Simulation summary

r²SCAN+rVV10 run on MnGa4 in Im-3m, +2% biaxial strain in the (001) plane, other dimensions held finished: near-Fermi-level density of states (DOS, window half-width ≈ 0.4 eV) = 0.253 states/eV per atom, largest on-site spin moment = 2.121 μB, energy difference ΔE with respect to the unstrained lattice = 8.820 meV per atom, ⟨σ∥⟩ (tension positive) = 3.921 GPa; vs measured: MnGa4 (Im-3m): ordered moment = 0.8 μB (for Mn, at 1.5 K, by neutron powder diffraction, on a polycrystal)
AM05 run on GaPdRhCa2 in Imm2 finished: near-Fermi-level density of states (DOS, window half-width ≈ 0.2 eV) = 0.433 states/eV per atom
hybrid DFT (HSE06) run on Au2Ti in I4/mmm finished: net magnetization = 0.3 μ_B/atom
rigid-ion Morse (force field) run on rhombohedral barium titanium oxide, +2.25% uniaxial strain along [11-20] (remark: doubtful) finished: atomic volume = 13 Å³ per atom; vs measured: unstrained BaTiO3 (R3m): volume = 12.84 Å³/atom (diffraction)
DFT (PBEsol) run on CaAu2Al in R-3m finished: formation enthalpy = -0.6 eV per atom
PET-OMat-S (machine-learned potential) run on Ga3InP2Sb2 in P-4m2 (remark: without LO-TO splitting) finished: highest-frequency Γ mode without LO–TO splitting = 307 cm-1
r²SCAN0 run on Mg3S2Se in Immm finished: calculated energy band gap = 4.4 eV
DD-r²SCANH run on AlCaNaH6 in F-43m finished: calculated energy band gap = 4.4 eV
SevenNet-0 (machine-learned potential) run on Pt2WNb in Pmmm finished: bulk modulus B0 = 254 GPa
DFT (r2SCAN) run on In3Pd2 in P-3m1, +2.4% uniaxial strain along [0001] (remark: doubtful) finished: energy difference ΔE with respect to the unstrained lattice = 4.347 meV per atom
r²SCAN0 run on CsLi2Cl3 in Immm finished: calculated minimum direct band gap = 7.796 eV
DFT (r2SCAN) run on BeLiAgGeS4 in I-4 finished: formation enthalpy = -0.8 eV per atom
BEEF-vdW run on L12 Rh3Sc, on the lattice of TaRh3 finished: lowest optical phonon frequency at Γ (imaginary shown as negative) = 161.5 cm-1
AM05 run on Ba2SrPbSe4 in P2/m (remark: doubtful: it includes the strain energy of another functional's geometry) finished: formation enthalpy = -1.6 eV per atom
evGW0@r²SCAN run on CaAg2GeS4 in I222 finished: calculated minimum direct band gap = 2.202 eV
mBEEF run on NiPt2Ru3 in P4/mmm, +1.5% biaxial strain in the (100) plane, other dimensions held finished: near-Fermi-level density of states (DOS, window half-width ≈ 0.2 eV) = 1.159 states/eV per atom, energy difference ΔE with respect to the unstrained lattice = 12.20 meV per atom, ⟨σ∥⟩ (tension positive) = 9.544 GPa